Computed values

Formula, Symmetry, System, Functional, Remark, Result, lab value
TiSiN2O, Cc, "under biaxial strain of +2.4% in the (001) plane, other dimensions fixed", MACE-MPA-0+D3(BJ) (machine-learned potential), doubtful: it relaxed to a cell whose proportions differ from the given one's by over 8%, E_strain 13.01 meV atom⁻¹; half-trace of the in-plane stress tensor (compression negative) 6.153 GPa, -
MnFePtCo9, P3m1, (0001) in-plane biaxial strain of -2%, DFT-PBE, -, "near-Fermi-level density of states (DOS, window half-width ≈ 0.4 eV) 1.286 states/eV per atom; spin polarisation near the Fermi level -40.85 %; largest atomic spin magnetic moment 2.864 Bohr magnetons; E_strain 12.88 meV atom⁻¹; half-trace of the in-plane stress tensor (compression negative) -9.031 GPa", -
FeCo2NiB4, Pm, -, DFT (LDA), -, heat of formation -0.47 eV per atom, -
Na2V3S6Te, P-62m, -, DFT (r2SCAN), -, unit-cell parameter a 5.598 Å; c-axis lattice parameter 8.335 Å; calculated density 3.808 g cm⁻³; average nearest-neighbour interatomic distance 2.447 Å; shortest Te nearest-neighbour distance 2.765 Å; distance from tellurium to the furthest atom in its first coordination sphere 2.765 Å, -
Hf2ZrSe4Te2, C2/m, -, SCAN, -, "near-Fermi-level density of states (DOS, window half-width ≈ 0.2 eV) 0.100 states/eV per atom", -
Ce2Ru3Pt3B4, P6/mmm, +1.5% [0001] uniaxial strain, DFT-PBEsol, -, mean atomic volume 13.5 Å³ per atom, -
CoNiCu, P3m1, (10-10) in-plane biaxial strain of -1.5%, DFT (LDA), -, calculated bandgap energy 0.00 eV, -
beta-lithium gallate, -, -0.5% [010] uniaxial strain, MACE-MPA-0+D3(BJ) (machine-learned potential), -, mean atomic volume 10.9 Å³ per atom, unstrained LiGaO2 (Pna21): volume 10.75 Å³/atom (diffraction)
Sc2V2GeSi, P4mm, +2% [100] uniaxial strain, PET-OMat-S (machine-learned potential), -, mean atomic volume 16.9 Å³ per atom, -
SnGeSe4, -, "2D form, in-plane εxx = εyy = +1.2%", DFT-PBEsol, -, "E_strain 2.899 meV atom⁻¹; average in-plane stress σ2D (+ tensile, − compressive) 1.031 N/m", -
Cd3BeS3Se, R3m, -, DFT (r2SCAN), -, calculated bandgap energy 1.97 eV, -
strontium peroxide, Cmcm, -, revPBE, -, mean atomic volume 18.0 Å³ per atom, SrO2 (I4/mmm): volume 13.76 Å³/atom (diffraction)
TiNbCo6, P-6m2, under +2.25% shear between [0001] and [1-100], revTPSS, -, "near-Fermi-level density of states (DOS, window half-width ≈ 0.2 eV) 0.941 states/eV per atom; largest atomic spin magnetic moment 0.001 Bohr magnetons", -
ZrSn2PtS8, C2/m, -, DFT-PBEsol, -, heat of formation -0.66 eV per atom, -
Sc3LaO6, R3, -, PW91, doubtful, conduction-band effective mass 4.29 m₀, -
Eu2HgIn, Fm-3m, -, DFT (r2SCAN), -, heat of formation -0.62 eV per atom, -
Ga6PAs5, P3m1, -, GFN1-xTB (tight binding), -, bulk modulus 58 GPa, -
InGaPI, P4mm, -, rev-vdW-DF2, -, "near-Fermi-level density of states (DOS, window half-width ≈ 0.2 eV) 0.443 states/eV per atom; average Fermi velocity 6.486 10⁵ m/s", -
Sc2TaNbO8, P2, -2.25% uniaxial strain along [001], DFT-PBEsol, -, E_strain 4.047 meV atom⁻¹; stress along the uniaxial loading direction (positive for tension) -4.713 GPa, -
Sn3SiO8, R-3, (10-10) in-plane biaxial strain of +1.5%, PET-OMat-S (machine-learned potential), -, E_strain 5.688 meV atom⁻¹; half-trace of the in-plane stress tensor (compression negative) 5.600 GPa, -
CdPbH3F3, Pmmm, -, DFT-PBE, -, calculated bandgap energy 0.00 eV, -
KCu3S2, C2/m, -, WC, -, calculated Eg (direct) 0.494 eV, "band gap 1.46 eV (powder, UV-vis absorption)"
L21-TiNi2Al, -, -, DFT (r2SCAN), -, mean atomic volume 12.5 Å³ per atom, -
tungsten phosphide, P-6m2, -, PET-OMat-S (machine-learned potential), without LO-TO splitting, highest-frequency Γ mode without LO–TO splitting 389 1/cm, -